| Formula | Symmetry | Case | experimental value | Theory | Remark | Result |
|---|---|---|---|---|---|---|
| cubic perovskite CsCaF3 | Pm-3m | - | - | DFT (PBE) | - | volume 19.2 Å^3/atom |
| B$_{3}$N$_{2}$P | I$\bar{4}$m2 | - | - | DFT (PBEsol) | without LO-TO splitting | top zone-centre optical mode 1036 1/cm |
| aluminum arsenide | - | in the unit cell of AlP | unstrained AlAs (zinc blende, F-43m): smallest direct gap 2.9 eV (photoresponse of surface barrier contact) | DFT (r2SCAN) | - | calculated direct band gap 3.576 eV |
| nickeline (NiAs) | P63/mmc | - | volume 14.07 Å³/atom (diffraction) | DFT (r2SCAN) | - | volume 14.1 Å^3/atom |
| alpha-MgH2 | P42/mnm | - | volume 10.27 Å³/atom (diffraction) | DFT (r2SCAN) | - | volume 10.0 Å^3/atom |
| cubic BAs | F-43m | -1.6% biaxial strain in the (111) plane | - | DFT (PBE) | - | reciprocal of the direction-averaged inverse hole effective mass 0.241 mₑ |
| CsCl-type PdCu | - | - | resistivity 5.48 μΩ cm (polycrystal, 295 K, resistometry) | DFT (r2SCAN) | - | electron-phonon resistivity at 300 K 3.7 μΩ-cm |
| platinum monogermanide | P6$_{3}$mc | - | - | optB88-vdW | doubtful | electronic density of states near the Fermi level (within about 0.2 eV) 0.339 states/eV per atom; average v$_{F}$ 5.779 10⁵ m/s |
| NbWC$_{2}$ | P$\bar{6}$m2 | - | - | DFT (PBEsol) | - | electronic density of states near the Fermi level (within about 0.2 eV) 0.431 states/eV per atom |
| anti-NiAs-type niobium nitride | - | at 4 gigapascals | NbN (fcc, Fm-3m) at ambient pressure: resistivity 78 μΩ cm; NbN (phase not stated) at ambient pressure: electron–phonon coupling constant 0.95 (femtosecond pump-probe reflectivity); NbN (δ, cubic, B1 (rock-salt), Fm-3m) at ambient pressure: resistivity 60 μΩ cm | DFT (r2SCAN) | - | basal-plane resistivity due to electron-phonon scattering at 300 K 18.51 μΩ-cm; c-axis ρ$_{e}$-ph at 300 K 14.84 μΩ-cm; electron-phonon mass enhancement parameter λ 0.181; electronic MFP λ$_{e}$ (T = 300 K) 16.09 nm |
| B$_{2}$AsSb | R3m | biaxially strained by +1.5% in the (11$\bar{2}$0) plane | - | DFT (r2SCAN) | - | calculated direct band gap 1.422 eV |
| body-centered cubic sodium | - | - | Poisson's ratio 0.315 | PET-OMAD-S (machine-learned potential) | - | Voigt-Reuss-Hill Poisson ratio ν$_{VRH}$ 0.377 |